First-principles data

## SmPO4 in P6422
the free ion's multiplets results
theoretical free-ion effective moment per f ion at 300 K: 1.6 Bohr magnetons

## monoclinic SiCCl₃F₃(110) in C2/m
r2SCAN results
surface energy σ: 0.03 J m-2

## orthorhombic Hg₂MgSe₂S in Cmc2₁
r2SCAN results
theoretical Eg^dir: 0.77 eV

## monoclinic rhodium diantimonide (RhSb₂) in P2₁/c, (100) surface
r2SCAN results
surface energy σ: 0.92 J m-2

## orthorhombic Ag₂GeTe₃ in Imm2
r2SCAN+rVV10 results
remark: another defect is cheaper
lowest E_f (antisite pair): 0.91 eV

## monoclinic GaInBr₃ in P2₁/c
r2SCAN+rVV10 results
average volume per atom: 32.3 Å³/atom

## tetragonal zinc orthotitanate (Zn₂TiO₄) in P4₃22, (103) surface
r2SCAN+rVV10 results
surface energy σ: 1.47 J m-2

## orthorhombic TaAgCs₂S₄ in Fddd
r2SCAN+rVV10 results
average volume per atom: 31.8 Å³/atom
experimental value: volume = 32.40 Å³/atom (diffraction)